Task: estimate the DFT-r2SCAN result for stannite Cu2ZnGeS4 (I-42m).
Answer: magnetic moment 0.00 μB/atom

Q: What does DFT-HSE06 give for Fe2Ti2O7 (C2/m)?
A: The magnetic moment is 0.00 μB/atom.

Task: estimate the DFT-PBEsol result for HgAgLu2 (Fm-3m).
Answer: magnetic moment 0.00 μB/atom

Q: What does DFT-r2SCAN give for Ir2Mg3P2 (Immm)?
A: The magnetic moment is 0.00 μB/atom.

Task: estimate the DFT-r2SCAN result for TlAuSb (Pna2_1).
Answer: magnetic moment 0.00 μB/atom

Task: estimate the DFT-HSE06 result for Sc6TeO12 (R-3).
Answer: magnetic moment 0.00 μB/atom

Task: estimate the r2SCAN+rVV10 result for MgZn2Se3 (Imm2).
Answer: magnetic moment 0.00 μB/atom

Q: What does DFT-r2SCAN give for CoBa3O5 (I4/mcm) (remark: the magnetic order is undecided)?
A: The magnetic moment is 0.56 μB/atom.

Task: estimate the DFT-r2SCAN result for AlAg2Sc (Fm-3m).
Answer: magnetic moment 0.00 μB/atom

Task: estimate the DFT-r2SCAN result for CuHo3GeS7 (P6_3) (remark: 4f moments left out).
Answer: magnetic moment 0.00 μB/atom

Q: What does HSEsol give for Zn3MgSe4 (I-42m)?
A: The magnetic moment is 0.00 μB/atom.

Task: estimate the DFT-r2SCAN result for PaRhAl5 (P4/mmm).
Answer: magnetic moment 0.00 μB/atom

Task: estimate the r2SCAN+U+rVV10 result for TiBaF6 (R-3m).
Answer: magnetic moment 0.00 μB/atom

Task: estimate the DFT-r2SCAN result for CoFe4SiB2 (I4/mcm).
Answer: magnetic moment 1.26 μB/atom
Measurements on CoFe4SiB2 (alloy, tetragonal Cr5B3 type, I4/mcm) find a saturation moment per atom of 0.905 μB (5 K, SQUID magnetometry).

Task: estimate the DFT-r2SCAN result for Rh4Zn3Sn (Im-3m).
Answer: magnetic moment 0.00 μB/atom

Task: estimate the DFT-r2SCAN result for W5Si3N (P6_3/mcm).
Answer: magnetic moment 0.00 μB/atom

Q: What does DFT-r2SCAN give for GaSc3O6 (Cmc2_1)?
A: The magnetic moment is 0.00 μB/atom.

Q: What does DFT-r2SCAN give for SnNiSc (Pnma)?
A: The magnetic moment is 0.00 μB/atom.

Task: estimate the DFT-r2SCAN result for MgAg2SiS4 (I-42m).
Answer: magnetic moment 0.00 μB/atom

Q: What does DFT-r2SCAN give for NiY2Ge6 (Cmce)?
A: The magnetic moment is 0.00 μB/atom.

Task: estimate the DFT-r2SCAN result for Er6Cu16Al7 (Fm-3m) (remark: 4f moments left out).
Answer: magnetic moment 0.00 μB/atom

Task: estimate the DFT-r2SCAN result for WUO5 (P222_1).
Answer: magnetic moment 0.00 μB/atom

Task: estimate the r2SCAN+U result for V3Sr2O9 (Cc).
Answer: magnetic moment 0.00 μB/atom

Task: estimate the DFT-r2SCAN result for AlZn3Na2 (R-3m).
Answer: magnetic moment 0.00 μB/atom

Q: What does r2SCAN+rVV10 give for orthorhombic SnCdO3?
A: The magnetic moment is 0.00 μB/atom.

Q: What does DFT-r2SCAN give for Pd10Mg5Si16 (F-43m)?
A: The magnetic moment is 0.00 μB/atom.

Q: What does DFT-r2SCAN give for Ca3AgZn (P21/m)?
A: The magnetic moment is 0.00 μB/atom.

Task: estimate the DFT-r2SCAN result for W11Ta5 (Pm).
Answer: magnetic moment 0.00 μB/atom

Q: What does r2SCAN+U give for ZnI2O6 (P2_1)?
A: The magnetic moment is 0.00 μB/atom.

Q: What does DFT-r2SCAN give for Ag2Li2Na (P4/mmm)?
A: The magnetic moment is 0.00 μB/atom.

Q: What does DFT-r2SCAN give for Pb2P3O10 (Cm)?
A: The magnetic moment is 0.00 μB/atom.

Q: What does DFT-r2SCAN give for AlNb4C2 (P6_3/mmc)?
A: The magnetic moment is 0.00 μB/atom.